Computed values

crystal; space group; case; method; remark; result; measured
Nb₆NiBi₂ intermetallic; P6̄2m; -; HSE06 hybrid DFT; -; computed band gap 0.00 eV; -
PtCoSn; C2/m; on the lattice of PtCoGa; PBEsol+DMFT; -; "largest lasting moment of a d shell in the paramagnet 0.563 μB; largest instantaneous moment of a d shell 1.421 μB; mass enhancement of the quasiparticles 1.726"; -
La₂Ti₂O₅Se₂; I4/mmm; -; DFT (PBEsol); -; energy of formation -2.92 eV/atom; -
Mg₂SnSiAs₄; I4̄; under biaxial strain of +1% in the (100) plane; mTASK; -; computed band gap 2.25 eV; -
Ca₃MgZn₂N₂Bi₂; Pm; -; DFT-LDA; doubtful: it includes the strain energy of another functional's geometry; energy of formation -0.67 eV/atom; -
Se; C2221; -3% uniaxial strain along [010]; rev-vdW-DF2; -; volume 28.3 Å³/atom; unstrained Se (P21/c): volume 30.28 Å³/atom (diffraction)
LaNiO₃ (lanthanum nickel oxide); P4/mbm; -; r2SCAN meta-GGA; -; computed band gap 0.00 eV; LaNiO3 (R-3c): band gap 0 eV (a metal, no gap)
Cu₃Ag₂Sn intermetallic; Amm2; -; r2SCAN meta-GGA; -; "density 9.517 g/cm³; mean distance to the nearest neighbour 2.651 Å; lattice constant a 3.984 Å; lattice constant b 4.004 Å; lattice constant c 11.48 Å; mean distance from the Ag site to its 13 nearest neighbours 2.889 Å"; -
FeIr₂Al₄ intermetallic; I4/mmm; -; MACE-MPA-0 (machine-learned potential); without LO-TO splitting; top optical phonon 372 cm-1; -
CrSeBr; C2/m; -; r2SCAN meta-GGA; -; net moment 1.00 μB/atom; -
beta-InSe; -; at 0.5 GPa; DFT-LDA; without LO-TO splitting; top optical phonon 237 cm-1; InSe (P63/mmc) at ambient pressure: highest zone-centre phonon 227 cm⁻¹ (micro-Raman at room temperature)
In4PSb3; R3m; -; r2SCAN meta-GGA; -; volume 32.8 Å³/atom; -
In₃AlNAs₃; R3m; -; DFT (PBEsol); -; volume 23.5 Å³/atom; -
Mn₅B₂ (manganese boride); C2/c; -; r2SCAN meta-GGA; doubtful; "density of states within about 0.4 eV of the Fermi level 0.587 states/eV per atom; spin polarisation near the Fermi level -1.25 %; largest spin moment on one atom 3.146 μB"; -
Be2Zn3Se3Te2; R3m; at 1 GPa; r²SCAN+D3(BJ); -; computed smallest direct gap 1.445 eV; -
Zr2Mo3WO16; P1; -0.5% biaxial strain in the (001) plane; DFT (PBEsol); -; computed band gap 2.99 eV; -
Ga₅N₂PBi₂; R3m; -; DFT (PBEsol); -; volume 19.0 Å³/atom; -
V₅MnSi₂ (vanadium manganese silicide); P4̄m2; ε_[001] = +1.5%, uniaxial; PET-MAD-S 1.6 (machine-learned potential); -; "energy relative to the unstrained cell 2.285 meV/atom; uniaxial stress, positive in tension 4.064 GPa"; -
Al5Ga3P4As4; P1; -1.5% uniaxial strain along [100]; PET-OMat-S (machine-learned potential); -; volume 17.8 Å³/atom; -
Nd₂CuO₄ (neodymium copper oxide); I4/mmm; -; PBEsol+DMFT; -; "largest lasting moment of a d shell in the paramagnet 0.170 μB; largest instantaneous moment of a d shell 0.763 μB; mass enhancement of the quasiparticles 1.661"; -
Hf₄Pt₄TlInSb₂; I4̄; -; HSE06 hybrid DFT; -; computed band gap 1.15 eV; -
Ca2In6Cd; P-3m1; -; OFR2; doubtful: it includes the strain energy of another functional's geometry; energy of formation -0.32 eV/atom; -
HfRuRhIn; P4/nmm; -; DFT (PBEsol); -; volume 16.2 Å³/atom; -
ZrV₃O₆ (zirconium vanadium oxide); R3̄; constrained to the ZrNb₃O₆ lattice; HSE06 hybrid DFT; -; largest spin moment on one atom 1.878 μB; -
W₂MoO₆ (tungsten molybdenum oxide); P3̄1m; -; LAK; doubtful: it includes the strain energy of another functional's geometry; energy of formation -2.00 eV/atom; -
Ga₆AlN₂As₅; Cm; -; PET-OMat-S (machine-learned potential); -; bulk modulus 75 GPa; -
NiPtBi₃ intermetallic; P2₁/m; -; HISS+SOC; -; computed band gap 0.00 eV; -
CuFe₂Se₄ (copper iron selenide); C2/m; -; DFT (PBEsol); -; "longitudinal speed of sound in a polycrystal 4.182 km/s; transverse speed of sound in a polycrystal 1.907 km/s; elastic Debye temperature 252.8 K"; -
Ti₆In₂N (titanium indium nitride); P3̄m1; at 4.5 GPa; SOGGA; -; density of states within about 0.2 eV of the Fermi level 1.161 states/eV per atom; -
PbHg₃Te₄ (lead mercury telluride); P4̄3m; -; DFT-LDA; -; volume 36.4 Å³/atom; -
SnAg₃Au₃In₅ intermetallic; P3m1; -; N12; -; energy of formation -0.03 eV/atom; -
UAl₃ intermetallic; Pm3̄m; -; TM; not the ground state; "density of states within about 0.2 eV of the Fermi level 1.005 states/eV per atom; spin polarisation near the Fermi level 54.13 %; largest spin moment on one atom 2.065 μB"; -